Simulation summary

We ran B3LYP on SiGe<sub>3</sub> (P3m1, trigonal) and found that its computed band gap is 1.24 eV. We ran HSE06@PBE on 3R-MoSSe (R3m, rhombohedral) ((0001)-plane biaxial strain: -1%) and found that its computed band gap is 1.14 eV. In experiments on MoSSe (P3m1), the optical gap is 1.78 eV (film, 1 layer, 0 K, photoluminescence of the neutral exciton). We ran PBE0@PBE on Ge<sub>2</sub>COS (Cc, monoclinic) (+1.5% biaxial (001) strain at constant perpendicular cell length) and found that its computed band gap is 3.00 eV. We ran HSE06@PBE on beta-SnS (Cmcm, orthorhombic) and found that its computed band gap is 0.65 eV. Experimentally, SnS (Pnma) has a band gap of 1.01 eV (powder, diffuse reflectance spectroscopy). When Na<sub>2</sub>PbO<sub>2</sub> (P2<sub>1</sub>2<sub>1</sub>2<sub>1</sub>, orthorhombic) is calculated with PBE+D3(BJ), the computed band gap is 2.19 eV. When B2 CsBr (under an applied pressure of 4 GPa) is calculated with GW (G0W0 from PBE), the computed band gap is 6.68 eV. As measured, CsBr (CsCl type, Pm-3m) at ambient pressure has a band gap of 7.3 eV (mostly low-temperature values). We ran DFT-r2SCAN on a sheet of AsSb3Se3Te3 and found that its computed band gap is 0.61 eV. We ran DFT-HSE06 on a sheet of WSSe (+2% biaxial strain in its plane) (remark: doubtful: the step to a band edge, which was taken from another method's bands, may not hold here) and found that its computed band gap is 2.05 eV. We ran DFT-PBEsol on Ni<sub>2</sub>GeSi (P2<sub>1</sub>/m, monoclinic) (+2.4% biaxial (001) strain at constant perpendicular cell length) and found that its computed band gap is 0.00 eV. We ran DFT-PBE on Mg<sub>5</sub>ZnO<sub>6</sub> (P2/m, monoclinic) (applied [001]–[100] shear of +2.25%) and found that its computed band gap is 3.42 eV. When Ge (Ia-3, cubic) ((111)-plane biaxial strain: -1%) is calculated with DFT-r2SCAN, the computed band gap is 0.00 eV. We ran DFT-r2SCAN on Ba<sub>2</sub>TiSnO<sub>6</sub> (Pmm2, orthorhombic) (+0.8% uniaxial strain parallel to [001]) and found that its computed band gap is 2.64 eV. We ran GW (G0W0 from LDA) on cubic perovskite BaTiO<sub>3</sub> and found that its computed band gap is 3.00 eV. Experimentally, it has a band gap of 3.41 eV (thermal gap from high-temperature equilibrium conductivity (above 600 C), conductivity minimum vs PO2). When Rb2Ni3S4 (Fmmm) (-0.75% uniaxial strain along [010]) is calculated with LAK, the computed band gap is 1.23 eV. We ran DFT-PBE on Sn4GeSi3 (Pmm2) (+2.4% biaxial strain in the (010) plane) and found that its computed band gap is 0.00 eV. We ran DFT-PBEsol on CdZn<sub>2</sub>O<sub>3</sub> (P6<sub>3</sub>mc, hexagonal) (keeping the MgZn<sub>2</sub>O<sub>3</sub> lattice) and found that its computed band gap is 0.16 eV.